Calculated properties

chalcopyrite AgGaSe2 (I-42d), Re substituting for Ag, 12.5% Re; HSE06 (remark: doubtful); calculated largest spacing between adjacent energy levels near the Fermi level 0.530 eV; vs expt.: undoped AgGaSe2 (I-42d): band gap = 1.8 eV (powder, optical band gap)
SrPtO3 (Cmcm), neutral platinum vacancy (V_Pt), 30 atoms per supercell; HSE06; calculated largest spacing between adjacent energy levels near the Fermi level 0.512 eV; calculated energy of the lowest unoccupied state relative to the highest occupied state 0.000 eV; total magnetic moment per cell 4 μ_B; largest local spin magnetic moment μ_spin 0.416 μ_B
Cs2WO2F4 (C2/m), sulfur incorporated on the oxygen sublattice (S_O), site fraction 1/8; vdW-DF3-opt2; calculated largest spacing between adjacent energy levels near the Fermi level 1.932 eV; calculated energy of the lowest unoccupied state relative to the highest occupied state 1.932 eV
YSc5AlN7 (Cm), carbon incorporated on the nitrogen sublattice (C_N) (site 2 of 7), site fraction 1/14; HSE06; calculated largest spacing between adjacent energy levels near the Fermi level 0.543 eV; calculated energy of the lowest unoccupied state relative to the highest occupied state 0.543 eV; total magnetic moment per cell 1 μ_B; largest local spin magnetic moment μ_spin 0.488 μ_B
HfZr3Se8 (R-3m), neutral Li interstitial, 24-atom cell; r²SCAN+rVV10; calculated largest spacing between adjacent energy levels near the Fermi level 0.583 eV; calculated energy of the lowest unoccupied state relative to the highest occupied state 0.000 eV
rhabdophane-type lanthanum phosphate; HSE06; calculated largest spacing between adjacent energy levels near the Fermi level 7.053 eV; calculated energy of the lowest unoccupied state relative to the highest occupied state 7.053 eV; vs expt.: LaPO4 (P21/c): band gap = 8.7 eV
arsenic monosulfide (AsS) (P2_12_12_1), selenium incorporated on the sulfur sublattice (Se_S) (site 1 of 2), site fraction 1/16; HSE06+D3(BJ); calculated largest spacing between adjacent energy levels near the Fermi level 2.457 eV; calculated energy of the lowest unoccupied state relative to the highest occupied state 2.457 eV; vs expt.: undoped AsS (P21/c): band gap = 2.4 eV (single crystal, photoconductivity threshold)
AgCu3In4Te8 (P1), Ni substituting for Cu (site 1 of 3), 1 in 6; HSE06; calculated largest spacing between adjacent energy levels near the Fermi level 0.902 eV; calculated energy of the lowest unoccupied state relative to the highest occupied state 0.902 eV; total magnetic moment per cell 1 μ_B; largest local spin magnetic moment μ_spin 0.960 μ_B
CsBr3 (Pnma); r2SCAN; calculated largest spacing between adjacent energy levels near the Fermi level 2.480 eV; calculated energy of the lowest unoccupied state relative to the highest occupied state 2.480 eV
Cu2ZnSnSSe3 (P1), bromine incorporated on the sulfur sublattice (Br_S), site fraction 1/4; r2SCAN; calculated largest spacing between adjacent energy levels near the Fermi level 0.336 eV; calculated energy of the lowest unoccupied state relative to the highest occupied state 0.000 eV; vs expt.: Cu2ZnSn(S0.25Se0.75)4 (alloy, kesterite, I-4): optical gap = 1.1 eV (film, solar cell absorber, S/(S+Se) ratio by EDS, external quantum efficiency)
stannite copper zinc germanium sulfide, chlorine incorporated on the sulfur sublattice (Cl_S), Cl doping level: 5%; PBE0-1/3 (remark: doubtful); calculated largest spacing between adjacent energy levels near the Fermi level 2.281 eV; vs expt.: undoped Cu2ZnGeS4 (stannite, I-42m): band gap = 2.25 eV (300 K, direct)
IrSnSe (P21/c); PBEsol; calculated largest spacing between adjacent energy levels near the Fermi level 0.520 eV; calculated energy of the lowest unoccupied state relative to the highest occupied state 0.520 eV